Computed values

At the HSE level, rhombohedral TaCu3Te3Se (R3m, rhombohedral) shows a calculated Eg^dir of 2.43 eV.
At the HSE level, orthorhombic BaGeTeS (Pmn2_1, orthorhombic) shows a calculated Eg^dir of 1.35 eV.
At the HSE level, cubic PtThGe (F-43m, cubic) shows a calculated Eg^dir of 0.87 eV.
At the HSE level, Sr4MgRe2O12 (R-3m) shows a calculated Eg^dir of 3.26 eV.
At the HSE level, LiSr2MnH6 (Fm-3m) shows a calculated Eg^dir of 3.40 eV.
According to HSE, RbBH4 (F-43m) has a calculated Eg^dir of 7.19 eV.
According to r2SCAN+rVV10, tetragonal K2GeBr6 (I4/m, tetragonal) has a calculated Eg^dir of 1.28 eV.
At the HSE level, monoclinic BaSbS2F (Pc, monoclinic) shows a calculated Eg^dir of 2.27 eV and a calculated energy gap including spin-orbit interaction of 2.20 eV.
When Bi2Te2S (R-3m) is measured, the band gap is 0.22 eV (polycrystal, from the Seebeck coefficient against temperature). When Bi2Te2S (tetradymite, R-3m) is measured, the density is 7.3 g/cm³ (natural mineral). At the HSE06+D3 level, rhombohedral Bi2Te2S (R3m, rhombohedral) shows a calculated Eg^dir of 0.29 eV, a D_calc of 7.83 g/cc and an energy above the convex hull of competing phases of 34 meV per atom.
At the r2SCAN+rVV10 level, tetragonal Hg2CsCl5 (I4/mcm, tetragonal) shows a calculated Eg^dir of 2.78 eV.
According to HSE, orthorhombic ZrPI (Pmmn, orthorhombic) has a calculated Eg^dir of 0.58 eV.
In experiments on TiO2 (P42/mnm), the smallest direct gap is 3.2 eV (rutile) and the density is 4.25 g/cm³ (rutile). According to HSE, rutile TiO2 (P4_2/mnm, tetragonal) has a calculated Eg^dir of 3.44 eV and a D_calc of 4.29 g/cc.